Compound  Space group  Case  Theory  Remark  Result  experimental value
monoclinic ordered MgHf₀.₅Ti₀.₅N₂  No. 10  -  DFT-HSE06  -  theoretical max. energy gap near E_F 1.586 eV; theoretical energy gap between occupied and unoccupied states 1.586 eV  -
α-tungstia  No. 129  -  DFT-HSE06  -  theoretical max. energy gap near E_F 1.763 eV; theoretical energy gap between occupied and unoccupied states 1.763 eV  WO3 (monoclinic, P21/c): band gap 2.8 eV
monoclinic ordered Hf₀.₇₅Ti₀.₂₅S₁.₇₅Se₀.₂₅  No. 8  lutetium incorporated on the hafnium sublattice (next to 4 S and 2 Se), 1 in 9  optB88-vdW  -  theoretical max. energy gap near E_F 0.494 eV; theoretical energy gap between occupied and unoccupied states 0.000 eV  -
rhombohedral TiSe₂O₆  No. 146  vanadium incorporated on the titanium sublattice, 1 in 4  mTASK  doubtful: the run may have ended in a false, metastable or unconverged electronic or spin state  theoretical max. energy gap near E_F 1.354 eV; theoretical energy gap between occupied and unoccupied states 0.000 eV  -
Na2LaBiTe4  P2/m  Sr substituting for La, 1 in 4  optPBE-vdW  -  theoretical max. energy gap near E_F 1.379 eV; theoretical energy gap between occupied and unoccupied states 0.000 eV  -
YGe2TaO8  I-4  neutral Li interstitial, 24-atom cell  DD-r²SCANH  -  theoretical max. energy gap near E_F 3.929 eV; theoretical energy gap between occupied and unoccupied states 0.000 eV; total spin moment m_s of the cell 1 Bohr magnetons; largest atomic spin magnetic moment 0.393 Bohr magnetons  -
trigonal ordered Sc₀.₁₂₅In₀.₁₂₅Al₀.₇₅N  No. 156  neutral scandium on the indium site, 64-atom cell  DFT-HSE06  -  theoretical max. energy gap near E_F 3.308 eV; theoretical energy gap between occupied and unoccupied states 3.308 eV  -
tetragonal ordered Ge₀.₉Si₀.₁  No. 82  -  r²SCAN+D3(BJ)  -  theoretical max. energy gap near E_F 0.578 eV; theoretical energy gap between occupied and unoccupied states 0.578 eV  -
ilmenite NiTiO3  R-3  -  DD-r²SCANH  not the ground state  theoretical max. energy gap near E_F 3.523 eV; theoretical energy gap between occupied and unoccupied states 3.523 eV; largest atomic spin magnetic moment 1.689 Bohr magnetons  ordered moment 2.3 μB (for Ni, neutron diffraction)
trigonal La₂PbCl₂  No. 164  neutral chlorine interstitial, 30-atom cell  DFT (LDA)  doubtful  theoretical max. energy gap near E_F 0.240 eV  -
tetragonal lithium aluminum diselenide  No. 122  -  evGW0@r²SCAN  -  theoretical max. energy gap near E_F 4.620 eV; theoretical energy gap between occupied and unoccupied states 4.620 eV  LiAlSe2 (Pna21): band gap 3.6 eV (powder, optical band gap)
trigonal ordered Hg₀.₂₅Zn₀.₇₅Se  No. 156  neutral vacant selenium site (site 2 of 4), 32-atom cell  DFT-r2SCAN  -  theoretical max. energy gap near E_F 1.002 eV; theoretical energy gap between occupied and unoccupied states 1.002 eV  -
Ag4Te11SI4  P1  far pair  DFT-PBEsol  doubtful: it relaxed to a cell whose proportions differ from the given one's by over 8%  theoretical max. energy gap near E_F 0.658 eV; theoretical energy gap between occupied and unoccupied states 0.658 eV  -
monoclinic lanthanum orthoantimonate  No. 15  -  DD-PBE0  -  theoretical max. energy gap near E_F 4.875 eV; theoretical energy gap between occupied and unoccupied states 4.875 eV  -
triclinic PbCdSeTe  No. 1  -  r²SCAN-L  -  theoretical max. energy gap near E_F 0.572 eV; theoretical energy gap between occupied and unoccupied states 0.572 eV  -
orthorhombic Ba₂CdSe₃  No. 62  indium incorporated on the cadmium sublattice, 1 in 8  DFT-HSE06  -  theoretical max. energy gap near E_F 1.834 eV; theoretical energy gap between occupied and unoccupied states 0.000 eV  -